DFT results

CsAgCo2Cl8 (space group P1) / r2SCAN+U+rVV10 / m_e* along a: 6.9 m_e
orthorhombic Al2Cu3Pt3 (space group Pmmm, no. 47) / DFT-r2SCAN / reflectance (λ = 450 nm): 55 % / reflectance (λ = 550 nm): 58 % / reflectance (λ = 633 nm): 63 % / reflectance (λ = 650 nm): 64 %
monoclinic Cd3Se3O10 (space group P21, no. 4) / DFT-HSE06 / calculated band gap: 4.97 eV [experiment: band gap = 4.39 eV (298 K, UV-vis diffuse reflectance)]
trigonal HfSeS (space group P3m1, no. 156) / DFT-HSE06 / calculated minimum direct energy gap: 2.45 eV / calculated electronic band gap E_g with SOC included: 1.28 eV / calculated minimum vertical band gap in the presence of SOC: 2.25 eV